DFT results

formula; symmetry; lab value; functional; remark; compression modulus [GPa]
Sr2Ag2Al; No. 71; -; PET-OMAD-S (machine-learned potential); -; 40
CaPdAu6; I4/mmm; -; PBEsol; -; 140
Sr2BaIn; P4mm; -; HSE06; -; 15
MgAg5; No. 216; -; r²SCAN; -; 86
MgCd4Se3S2; C2; -; PET-OMAD-S+D3(BJ) (machine-learned potential); -; 58
W2Nb2CN; No. 156; -; HSE06; -; 293
NiSnO3; No. 161; -; rigid-ion Morse (force field); not the ground state; 187
TaNb2; No. 63; -; PET-MAD-S 1.6 (machine-learned potential); -; 114
NaScTe2; No. 164; -; LDA; -; 40
ZrTaMo2; No. 225; -; PBEsol; -; 203
CuHg2InSe4; No. 82; -; LDA; -; 62
NaIrSe2; No. 164; -; PET-OMat-S (machine-learned potential); -; 60
LuNbO4; No. 36; -; PBEsol; -; 102
Sn2SiGe3; No. 8; -; PBEsol; -; 60
MgScCuSn; No. 216; -; PBEsol; -; 75
ScIn3GaN5; No. 160; -; HISS; -; 166
Rb2Sb2STe3; No. 1; -; PET-OMAD-S (machine-learned potential); -; 12
TaNb2Si6; C222; -; MACE-MPA-0 (machine-learned potential); -; 238
Hf2TaC3; No. 164; -; PET-OMat-S (machine-learned potential); -; 255
ZrTiPt2Si2; P-4m2; -; PET-OMAD-S (machine-learned potential); -; 170
YScAg3; No. 63; -; HSE06; -; 78
Li2SiS3; Cc; -; LC-ωPBE; -; 41
LaYSc2Au4Al4; No. 12; -; PET-OMAD-S (machine-learned potential); -; 92
LuAlBr4Cl2; No. 5; -; PET-OMat-S+D3(BJ) (machine-learned potential); -; 17
NaYSeTe; No. 160; -; PET-MAD-S 1.6 (machine-learned potential); -; 34
Ba4MgSe5; No. 166; -; SevenNet-l3i5 (machine-learned potential); -; 37
Ta2VGeSi5; C2; -; PBEsol; -; 187
Li2CdSnTe4; No. 121; -; PET-OMat-S (machine-learned potential); -; 25
OsB2; P63/mmc; OsB2 (Pmmn): bulk modulus = 365 GPa (X-ray diffraction under pressure); PBEsol; -; 340
Cu5S2SeTe2; R3m; -; PET-OMat-S (machine-learned potential); -; 68
Li2Ba2ZrS5; No. 12; -; PET-MAD-S 1.6 (machine-learned potential); -; 45
Mg3GeN3; No. 148; -; PBEsol; -; 68